Calculated properties

GGA-PBEsol gives HfAl intermetallic (No. 123) a Debye temperature ΘD from the average sound velocity of 333.6 K. r²SCAN+D3(BJ) predicts that ScIn2GaO6 (R3) has a Debye temperature ΘD from the average sound velocity of 518.9 K. GGA-PBEsol gives Rb₂InGaSe₄ (rubidium indium gallium selenide) (No. 121) a Debye temperature ΘD from the average sound velocity of 177.8 K. GGA-PBEsol gives ZrZn₂Al intermetallic (No. 123) a Debye temperature ΘD from the average sound velocity of 446.9 K. GGA-PBE gives RuCoSi₂ (ruthenium cobalt silicide) (No. 123) a Debye temperature ΘD from the average sound velocity of 467.2 K. r²SCAN+D4 gives CaMg₂Bi₂ intermetallic (No. 164) a Debye temperature ΘD from the average sound velocity of 231.5 K. GGA-PBEsol gives L12 Ni₃Fe (No. 221) a Debye temperature ΘD from the average sound velocity of 528.4 K. Experimentally, Ni3Fe (phase not stated) has a Debye temperature of 400 K (calorimetric, approximate value, specific heat). PET-OMat-S (machine-learned potential) predicts that Sn₅C₃Ge₂ (No. 44) has a Debye temperature ΘD from the average sound velocity of 316.9 K. GGA-PBEsol gives GaAlN₂ (gallium aluminum nitride) (No. 156) a Debye temperature ΘD from the average sound velocity of 728.9 K. GGA-PBEsol predicts that MgHgS₂ (magnesium mercury sulfide) (No. 115) (cell parameters taken from CdHgS₂) has a Debye temperature ΘD from the average sound velocity of 223.1 K. SevenNet-0 (machine-learned potential) gives Ga₂Al₂Sb₃As (No. 8) a Debye temperature ΘD from the average sound velocity of 219.5 K. DFT-LDA predicts that CdZnSSe (No. 25) has a Debye temperature ΘD from the average sound velocity of 249.8 K. GGA-PBE gives Mg2Cd2Se3Te (Pmm2) a Debye temperature ΘD from the average sound velocity of 196.6 K. GGA-PBE predicts that SrAu₂ intermetallic (No. 191) has a Debye temperature ΘD from the average sound velocity of 144.3 K. PW91 gives SrGa2 (P6/mmm) a Debye temperature ΘD from the average sound velocity of 281.9 K. PET-MAD-S 1.6 (machine-learned potential) gives silver indium telluride (No. 123) a Debye temperature ΘD from the average sound velocity of 202.8 K. Measurements on AgInTe2 (I-42d) find a Debye temperature of 156 K (calorimetric, low-temperature heat capacity). RPBE gives InAlP₂ (indium aluminum phosphide) (No. 187) a Debye temperature ΘD from the average sound velocity of 279.9 K. GGA-PBEsol predicts that Ge₅Si₉ (No. 160) has a Debye temperature ΘD from the average sound velocity of 487.7 K. GGA-PBE predicts that hcp ruthenium has a Debye temperature ΘD from the average sound velocity of 557.5 K. In the lab, it shows a Debye temperature of 580 K (A3). PBEsol+D3(BJ) gives BaAlGa (P-6m2) a Debye temperature ΘD from the average sound velocity of 261.9 K. GGA-PBE predicts that HfTiN₂ (hafnium titanium nitride) (No. 123) has a Debye temperature ΘD from the average sound velocity of 624.1 K. GFN1-xTB (tight binding) predicts that InGa₅PAs₅ (No. 8) has a Debye temperature ΘD from the average sound velocity of 280.2 K. GGA-PBEsol gives Li₂GeMoO₆ (No. 148) a Debye temperature ΘD from the average sound velocity of 732.9 K. SevenNet-l3i5 (machine-learned potential) predicts that In₃Ga₂As₂Sb₃ (No. 8) has a Debye temperature ΘD from the average sound velocity of 191.1 K.